DFT results

SrYb₃O₄ (space group Pm-3m); r²SCAN; formation energy: -3.06 eV atom⁻¹
Rb₂BaHfO₄ (space group P2/c); HSE; calculated lowest direct bandgap: 4.46 eV
UMnC₂ (space group Pnma); r²SCAN; highest magnetic moment on any atom: 2.27 μB; saturation magnetisation μ_0M_s: 0.00 T; magnitude of the spin polarisation P at the Fermi energy: 0.0 %; ferromagnetic stabilization energy relative to the lowest competing magnetic order: -13 meV per magnetic atom
HfNbF3 (space group Pmmm); r²SCAN; highest magnetic moment on any atom: 1.23 μB; saturation magnetisation μ_0M_s: 0.00 T; magnitude of the spin polarisation P at the Fermi energy: 0.0 %; ferromagnetic stabilization energy relative to the lowest competing magnetic order: -107 meV per magnetic atom
RbBiMgPdO₆ (space group P312); r2SCAN+rVV10; D_calc: 5.06 g/cm3; E_compound − E_competing phases: -4 meV per atom; atomization energy per atom: 4.12 eV atom⁻¹
MnSn(BO3)2 (space group R-3); a test of r2SCAN+U's magnetic order (no splitting calculated); HSE06 mean altermagnetic band splitting: 0.000 eV
Sb2Te2Se (space group P-3m1); HSE; calculated E_g: 0.45 eV [measured: Sb2Te2Se (alloy, R-3m): band gap = 0.42 eV (98 K, FTIR)]
YbZn₂Sb₂ (space group P-3m1); r2SCAN+rVV10; volume: 24.6 Å^3/atom
SrGa₂Se₄ (space group I-4); r2SCAN+D3; calculated E_g: 2.64 eV
Cu₂Mn₃Te₄ (space group P-42m); r2SCAN+rVV10; magnetization M: 0.00 μ_B/atom
V₂Pt (space group P6₃/mmc); GGA-PBE; formation energy: -0.29 eV atom⁻¹
Tl₂MnPdF₆ (space group I4/mmm); r2SCAN+U; highest magnetic moment on any atom: 4.03 μB; saturation magnetisation μ_0M_s: 0.00 T; ferromagnetic stabilization energy relative to the lowest competing magnetic order: -14 meV per magnetic atom
Cs₂Se (space group Fm-3m); evGW0 from PBE; evGW0 direct band gap: 4.23 eV
Sb₂TeSe₂ (space group R3m); r2SCAN+rVV10; magnetization M: 0.00 μ_B/atom
Gd(OH)₂Cl (space group P2₁/m); r2SCAN+rVV10; formation energy: -2.33 eV atom⁻¹
Li₂ZnAl₂S₅ (space group P2₁); r2SCANh; volume: 19.7 Å^3/atom
rock-salt CdS; an optimally tuned hybrid with spin-orbit coupling; calculated E_g: 1.39 eV [measured: CdS (P63mc): band gap = 2.58 eV (at 1.3 K)]
CrV₂O₅ (space group Cc); r2SCAN+U; D_calc: 4.78 g/cm3
Ag₄PbHgO₄ (space group C2); r2SCAN+rVV10; magnetization M: 0.00 μ_B/atom
Cs2O3(ClO4) (space group Amm2); r²SCAN; volume: 19.5 Å^3/atom
ZnF₂ (space group P3₁21); GGA-PBE; magnetization M: 0.00 μ_B/atom
Li₃Sb (space group Pm-3n); GGA-PBE; volume: 18.0 Å^3/atom [measured: Li3Sb (Fm-3m): volume = 17.64 Å³/atom (diffraction)]
Sm₂NbN₃ (space group P-3m1); GGA-PBE; D_calc: 8.64 g/cm3; E_compound − E_competing phases: 74 meV per atom; density of states at the Fermi level: 0.32 per eV per atom
Rb₂LiYF₆ (space group Fm-3m), gap: HSE06; the Bethe-Salpeter equation (on r2SCAN's bands, from HSE06's gap); first bright exciton energy (based on the HSE06 gap): 7.28 eV
Pt₃Au₂Ga₆Al₄ (space group R-3m); r²SCAN; magnetization M: 0.00 μ_B/atom
Sr₄NI₅ (space group C2/m); HSE; calculated E_g: 3.11 eV
NiF₃ (space group P312); HSE; highest magnetic moment on any atom: 1.75 μB; saturation magnetisation μ_0M_s: 0.00 T; ferromagnetic stabilization energy relative to the lowest competing magnetic order: -7 meV per magnetic atom
Gd₄Pt₅ (space group P-62m); GGA-PBE; D_calc: 13.59 g/cm3; E_compound − E_competing phases: 100 meV per atom; atomization energy per atom: 5.79 eV atom⁻¹; density of states at the Fermi level: 0.61 per eV per atom
YPt₂Ga₃ (space group Cmmm); r²SCAN; magnetization M: 0.00 μ_B/atom
NaRu₂P₂ (space group I4/mmm); r²SCAN; magnetization M: 0.00 μ_B/atom
LiZnTlSb₂ (space group Fmm2); r²SCAN; calculated E_g: 0.00 eV
BaSc2O4 (space group C2/c); G0W0 from r2SCAN, before the exciton; calculated G₀W₀ quasiparticle gap (excitonic effects neglected): 6.43 eV